Computed values

rutile-type ZrO2 in P42/mnm, at 8 GPa
functional: SCAN
theoretical E_g^dir: 4.209 eV
experiment: ZrO2 (monoclinic, P21/c) at ambient pressure: smallest direct gap 5.3 eV (electron energy loss spectroscopy)

Zn5NiV4O16 in C2/m
functional: LDA+U
remark: doubtful: it includes the strain energy of another functional's geometry
formation energy referenced to the Cmce phases of Zn3V2O8 and Ni3V2O8: 0.529 meV atom⁻¹

FePdAl2 in P4/mmm
functional: MACE-MPA-0 (machine-learned potential)
remark: without LO-TO splitting
highest Γ-point phonon frequency: 364 cm-1

La2N in P4/mmm
functional: HSE06
remark: doubtful: it includes the strain energy of another functional's geometry
enthalpy of formation: -0.84 eV atom⁻¹

SnVS3Se in P3m1
functional: rVV10
largest local magnetic moment (spin contribution): 1.210 μ_B

NbTaW2Si2 in Fmm2, in the HfTaW2Si2 lattice
functional: PBEsol
lowest zone-center optical phonon frequency (negative if imaginary): 97.21 cm-1

Sc3TiIr4 in P4/mmm
functional: AM05
DOS near E_F (about ±0.2 eV): 0.448 states/eV per atom

Rb3NaH4Po4 in Imm2
functional: PBEsol
D_calc: 5.053 g cm⁻³
mean NN distance: 2.312 angstrom
unit cell dimension a: 5.884 angstrom
cell parameter along the b axis: 12.77 angstrom
c: 9.793 angstrom
average distance from the Na site to its 4 nearest neighbors: 3.015 angstrom

Gd3Pd5RhIn3 in Imm2
functional: PET-OMat-S (machine-learned potential)
isotropic shear modulus μ (Hill approximation): 17.67 GPa
VRH Young's modulus: 50.03 GPa
frequency of the highest optical mode at Γ in the computed cell: 141.5 cm-1
formation energy referenced to the Fm-3m phases of GdPd2In and GdRh2In: 8.189 meV atom⁻¹
isotropic Poisson ratio (VRH): 0.415
aggregate compressional wave velocity V_P: 3.474 km s⁻¹

Ba3BrCl5 in Amm2
functional: PBEsol
enthalpy of formation: -2.59 eV atom⁻¹

ordered HfS0.5Se1.5 in C2/m
functional: PET-MAD-S 1.6+D3(BJ) (machine-learned potential)
isotropic shear modulus μ (Hill approximation): 22.95 GPa
VRH Young's modulus: 56.11 GPa
isotropic Poisson ratio (VRH): 0.222

SrCa2Ga3 in P4/mmm
functional: HSE06
bulk modulus B: 35 GPa